Calculated properties

With r2SCAN meta-GGA, we obtain for calcite-type ScBO3 a calculated band-gap energy of 4.8 eV. With r2SCAN meta-GGA, we obtain for LiNiH3 (Pm-3m) (remark: the magnetic order is undecided) a maximum local moment m_max of 0.43 μ_B, a Js of 0.00 T, an absolute DOS spin polarization at EF of 0.0 % and a lowest energy among non-FM spin configurations, referenced to FM of -3 meV per magnetic atom. Experiment gives Sc2Pt3Si2 (Pbam) a volume of 15.87 Å³/atom (298 K, diffraction). Calculations on Sc2Pt3Si2 (Pbam) with r2SCAN meta-GGA yield an average volume per atom of 16 Å3/atom. Calculations on SrZnIn3 (I4mm) with linear response in r²SCAN yield an electron-phonon coupling constant λ (r2SCAN) of 0.29. Calculations on fluorite-type NbH2 with r2SCAN meta-GGA yield a calculated band-gap energy of 0.0 eV. Calculations on YAgCdP2 (P3m1) (gap: HSE06, wavelength: 589, thickness: 500) with an independent-particle absorption spectrum (r²SCAN, shifted to HSE06's gap) yield a calculated optical absorption edge minus bandgap of 0.29 eV, a variation of the optical absorption onset with polarisation of 0.20 eV, an α at λ = 589 nm of 14.33 per μm, a photovoltaic efficiency limit for an absorber thickness of 500 nm of 26.6 %, a real refractive index (589 nm) of 4.86 and a refractive-index anisotropy at 589 nm of 0.502. With DD-r²SCANH with spin-orbit coupling, we obtain for TlLaSe2 (R-3m) a DD-r²SCANH direct–fundamental gap difference Eg,dir − Eg of 0.49 eV. Calculations on YAgSe2 (P3m1) with Boltzmann equation in PBEsol yield a mean κL at 300 K (BTE, PBEsol) of 1.02 W/(m K).